Calculated properties

1. K3BiMn2O6 (Fddd): PBE+U unit cell dimension a 7.293 Å, lattice parameter b 9.636 Å, cell length c 20.52 Å
2. MgSiO3 (Ibam): PBE unit cell dimension a 9.549 Å, lattice parameter b 10.89 Å, cell length c 5.513 Å, density ρ 2.327 g/cm^3, mean nearest-neighbor separation 1.696 Å, d_min(Mg–any atom) 1.951 Å [experimental value: MgSiO3 (orthoenstatite, Pbca): density 3.209 g/cm³]
3. TiVCo2Si2 (Pmc21): PBE unit cell dimension a 3.630 Å, lattice parameter b 6.871 Å, cell length c 6.023 Å, density ρ 6.032 g/cm^3, mean nearest-neighbor separation 2.359 Å, shortest Co nearest-neighbour distance 2.241 Å
4. Sb2Se2Te (R3m), under biaxial strain of +1% in the (0001) plane: PBE+D3(BJ) unit cell dimension a 4.149 Å, cell length c 28.28 Å, density ρ 6.253 g/cm^3, mean nearest-neighbor separation 2.918 Å, shortest Se nearest-neighbour distance 2.834 Å, distance from selenium to the furthest atom in its first coordination sphere 3.015 Å [experimental value: unstrained Sb2Se2Te (R3m): a = 4.112, c = 29.495 Å (diffraction)]
5. NiCuAl6 (P-6m2), at 12 gigapascals: LDA unit cell dimension a 4.099 Å, cell length c 7.260 Å, density ρ 4.465 g/cm^3, mean nearest-neighbor separation 2.360 Å, shortest Ni nearest-neighbour distance 2.345 Å, distance from nickel to the furthest atom in its first coordination sphere 2.680 Å
6. Nb3WC2 (Cm), +0.5% [001] uniaxial strain: r²SCAN unit cell dimension a 11.13 Å, lattice parameter b 3.107 Å, cell length c 5.421 Å, density ρ 9.852 g/cm^3, mean nearest-neighbor separation 2.163 Å, shortest C nearest-neighbour distance 2.137 Å
7. TaSi2C3 (P3m1), under biaxial strain of +0.5% in the (11-20) plane: PBE unit cell dimension a 3.183 Å, cell length c 16.31 Å, density ρ 6.362 g/cm^3, mean nearest-neighbor separation 1.947 Å, shortest Si nearest-neighbour distance 1.915 Å, distance from silicon to the furthest atom in its first coordination sphere 1.964 Å
8. TiNiSi2 (P4/mmm): PBEsol unit cell dimension a 3.777 Å, cell length c 3.501 Å, density ρ 5.412 g/cm^3, mean nearest-neighbor separation 2.575 Å
9. ScTaB4 (Pmmm), under biaxial strain of -1.5% in the (001) plane: PBE unit cell dimension a 3.053 Å, lattice parameter b 3.344 Å, cell length c 5.409 Å, density ρ 8.093 g/cm^3, mean nearest-neighbor separation 1.993 Å, shortest B nearest-neighbour distance 1.771 Å
10. Re3FeAs10 (P-1): PBE unit cell dimension a 7.857 Å, lattice parameter b 8.732 Å, cell length c 8.777 Å
11. ZrTa4C5 (C2/m), +1.6% biaxial strain in the (001) plane: r²SCAN unit cell dimension a 10.74 Å, lattice parameter b 3.236 Å, cell length c 7.777 Å, density ρ 12.40 g/cm^3, mean nearest-neighbor separation 2.231 Å, shortest Zr nearest-neighbour distance 2.293 Å
12. Li8SiGeO8 (Amm2), +1% uniaxial strain along [010]: PBE unit cell dimension a 6.008 Å, lattice parameter b 7.813 Å, cell length c 7.358 Å, density ρ 2.733 g/cm^3, mean nearest-neighbor separation 1.826 Å, shortest Ge nearest-neighbour distance 1.783 Å
13. AlB2-type TaB2 (P6/mmm): PBE unit cell dimension a 3.096 Å, cell length c 3.328 Å, density ρ 12.18 g/cm^3, mean nearest-neighbor separation 2.006 Å, shortest Ta nearest-neighbour distance 2.442 Å, distance from tantalum to the furthest atom in its first coordination sphere 2.442 Å [experimental value: a = 3.098 Å (hexagonal), density 12.4 g/cm³ (ceramic, bulk density)]
14. KLaHf2O6 (P4/mmm), at 1.5 gigapascals: PBEsol unit cell dimension a 4.052 Å, cell length c 8.202 Å, density ρ 7.781 g/cm^3, mean nearest-neighbor separation 2.191 Å, shortest Hf nearest-neighbour distance 2.030 Å, distance from hafnium to the furthest atom in its first coordination sphere 2.071 Å
15. AlB3N3P (Pmm2): r2SCAN+D3(BJ) unit cell dimension a 2.789 Å, lattice parameter b 6.544 Å, cell length c 5.007 Å, density ρ 2.406 g/cm^3, mean nearest-neighbor separation 1.541 Å
16. Si8Ge7C (F-43m): PBEsol unit cell dimension a 10.82 Å, density ρ 3.905 g/cm^3, mean nearest-neighbor separation 2.262 Å
17. Pb2ZrTiO6 (Pmm2), -2% uniaxial strain along [001]: PBE unit cell dimension a 4.056 Å, lattice parameter b 8.024 Å, cell length c 4.363 Å, density ρ 7.595 g/cm^3, mean nearest-neighbor separation 2.048 Å, shortest Pb nearest-neighbour distance 2.490 Å
18. InGaSe2, sheet: PBEsol unit cell dimension a 3.862 Å, mean nearest-neighbor separation 2.553 Å, thickness between the outermost atoms 5.087 Å
19. NiWO4 (P2/c), +0.75% uniaxial strain along [001]: PBEsol unit cell dimension a 4.519 Å, lattice parameter b 5.614 Å, cell length c 4.930 Å, density ρ 8.141 g/cm^3, mean nearest-neighbor separation 1.880 Å, shortest W nearest-neighbour distance 1.812 Å [experimental value: NiWO4 (P2/c): a = 4.6, b = 5.666, c = 4.912 Å (powder X-ray diffraction, on the paper's own axes)]
20. Zn2STe (P3m1): PBEsol unit cell dimension a 4.034 Å, cell length c 6.638 Å, density ρ 5.156 g/cm^3, mean nearest-neighbor separation 2.400 Å
21. ZrTiO4 (I-4m2), under biaxial strain of +2% in the (001) plane: PBEsol unit cell dimension a 3.965 Å, cell length c 9.890 Å, density ρ 4.338 g/cm^3, mean nearest-neighbor separation 1.986 Å, shortest Ti nearest-neighbour distance 1.950 Å, distance from titanium to the furthest atom in its first coordination sphere 2.009 Å [experimental value: unstrained ZrTiO4 (orthorhombic, Pbcn): density 5.15 g/cm³ (theoretical density from unit cell)]
22. TbCo2Ge (Pnma): PBE unit cell dimension a 7.182 Å, lattice parameter b 6.428 Å, cell length c 5.505 Å
23. ilmenite-type MnSnO3 (R-3), at 3 GPa: PBEsol unit cell dimension a 5.336 Å, cell length c 14.28 Å, density ρ 6.269 g/cm^3, mean nearest-neighbor separation 2.050 Å, shortest Mn nearest-neighbour distance 2.087 Å, distance from manganese to the furthest atom in its first coordination sphere 2.294 Å [experimental value: MnSnO3 (R-3) at ambient pressure: a = 5.359, c = 14.505 Å (diffraction)]
24. ScYO3 (R-3c): PBEsol unit cell dimension a 5.694 Å, cell length c 14.75 Å, density ρ 4.374 g/cm^3, mean nearest-neighbor separation 2.010 Å [experimental value: ScYO3 (perovskite, Pnma): density 4.931 g/cm³ (from unit-cell volume)]